{"compound": "magnesium metatitanate", "space_group": "Cmcm, orthorhombic", "method": "hybrid DFT (HSE06)", "V/N [Å³/atom]": 9.6, "expt.": "MgTiO3 (R-3): volume = 10.26 Å³/atom (diffraction)"}
{"compound": "W2TiC2Si", "space_group": "Amm2, orthorhombic", "method": "DFT (r2SCAN)", "V/N [Å³/atom]": 12.3}
{"compound": "Mg3ZnO4", "space_group": "C2/m, monoclinic", "system": "-0.8% (010) biaxial strain", "method": "DFT-PBEsol", "V/N [Å³/atom]": 9.3}
{"compound": "Na2SrPbCl6", "space_group": "R3, rhombohedral", "method": "WC", "V/N [Å³/atom]": 28.6}
{"compound": "Li2BiSbSe4", "space_group": "P2/m, monoclinic", "method": "rev-vdW-DF2", "V/N [Å³/atom]": 24.2}
{"compound": "titanium(II) selenide", "space_group": "P63/mmc, hexagonal", "system": "-0.5% uniaxial strain parallel to [0001]", "method": "PBEsol+D3(BJ)", "V/N [Å³/atom]": 15.8, "expt.": "unstrained TiSe (P63/mmc): volume = 17.06 Å³/atom (diffraction)"}
{"compound": "PdIn2", "space_group": "I4/mcm, tetragonal", "system": "-0.8% (100) biaxial strain", "method": "DFT (r2SCAN)", "V/N [Å³/atom]": 20.4}
{"compound": "GeSi11", "space_group": "P-4m2", "method": "DFT (r2SCAN)", "V/N [Å³/atom]": 20.3}
{"compound": "Ti4CuAgAl6", "space_group": "C2/m, monoclinic", "method": "r2SCAN+rVV10", "V/N [Å³/atom]": 15.5}
{"compound": "Sr2Ag3In", "space_group": "Cm", "system": "at 2 GPa", "method": "hybrid DFT (HSE06)", "V/N [Å³/atom]": 26.2}
{"compound": "zirconium disilicide", "space_group": "Cmcm, orthorhombic", "method": "PET-OMat-S (machine-learned potential)", "V/N [Å³/atom]": 16.8, "expt.": "volume = 16.79 Å³/atom (diffraction)"}
{"compound": "MnRuZn4", "space_group": "P4/mmm, tetragonal", "method": "DFT (r2SCAN)", "remark": "doubtful: it relaxed to a cell whose proportions differ from the given one's by over 8%", "V/N [Å³/atom]": 14.0}
{"compound": "Al4PAs3", "space_group": "P-4m2", "system": "+3% biaxial strain in the (001) plane", "method": "GFN1-xTB (tight binding)", "V/N [Å³/atom]": 22.0}
{"compound": "Zn7S4TeSe2", "space_group": "Cm, monoclinic", "method": "hybrid DFT (HSE06)", "V/N [Å³/atom]": 22.0}
{"compound": "MgSc2SeSTe2", "space_group": "P1, triclinic", "method": "DFT (r2SCAN)", "V/N [Å³/atom]": 32.6}
{"compound": "SnMg3SeTe3", "space_group": "Pmm2", "method": "r2SCAN+rVV10", "V/N [Å³/atom]": 34.2}